{"compound": "TaMoN2", "space_group": "Pmm2", "method": "optPBE-vdW", "V/N [Å^3/atom]": 11}
{"compound": "Mg-Cu-Al compound Mg6CuAl", "space_group": "Amm2, orthorhombic", "method": "DFT (r2SCAN)", "V/N [Å^3/atom]": 20}
{"compound": "Co-In compound CoIn2", "space_group": "I4/mcm, tetragonal", "method": "DFT (PBEsol)", "V/N [Å^3/atom]": 18, "experimental value": "CoIn2 (Fddd): volume 18.46 Å³/atom (diffraction)"}
{"compound": "Al3B2Sb5", "space_group": "R3m, rhombohedral", "method": "DFT (r2SCAN)", "V/N [Å^3/atom]": 25}
{"compound": "RhScAl2S6", "space_group": "R-3", "method": "r2SCAN+D3(BJ)", "V/N [Å^3/atom]": 18}
{"compound": "CdHg4Se3Te2", "space_group": "Imm2, orthorhombic", "method": "r2SCAN+rVV10", "V/N [Å^3/atom]": 31}
{"compound": "YSc2InN4 (yttrium scandium indium nitride)", "space_group": "Pmm2, orthorhombic", "system": "under biaxial strain of -2% in the (010) plane", "method": "DFT (PBEsol)", "V/N [Å^3/atom]": 12}
{"compound": "TiAl3-type Pd3In", "space_group": "I4/mmm, tetragonal", "system": "at a pressure of 7.5 GPa", "method": "SCAN", "V/N [Å^3/atom]": 15}
{"compound": "CaO2 (calcium oxide)", "space_group": "Immm, orthorhombic", "system": "under biaxial strain of -2.25% in the (100) plane", "method": "DFT (r2SCAN)", "V/N [Å^3/atom]": 12}
{"compound": "Mo6IrPt", "space_group": "P4/mmm", "method": "DFT-LDA", "V/N [Å^3/atom]": 15}
{"compound": "PdGa5", "space_group": "P-62m", "method": "DFT (PBEsol)", "V/N [Å^3/atom]": 16, "experimental value": "PdGa5 (I4/mcm): volume 17.33 Å³/atom (diffraction)"}
{"compound": "Ti-Zn compound Ti4Zn", "space_group": "I4/mmm, tetragonal", "system": "under biaxial strain of +2.4% in the (100) plane", "method": "AM05", "V/N [Å^3/atom]": 16}
{"compound": "Ba2HgIn", "space_group": "Fm-3m", "method": "DFT-LDA", "V/N [Å^3/atom]": 34}
{"compound": "Al6GaSb3As4", "space_group": "R3m", "method": "DFT (r2SCAN)", "V/N [Å^3/atom]": 26}
{"compound": "Au3SF2", "space_group": "Immm", "method": "SevenNet-0 (machine-learned potential)", "V/N [Å^3/atom]": 18}
{"compound": "Mg-Pt-Zn compound MgPt2Zn3", "space_group": "P6/mmm, hexagonal", "method": "mBEEF", "V/N [Å^3/atom]": 16}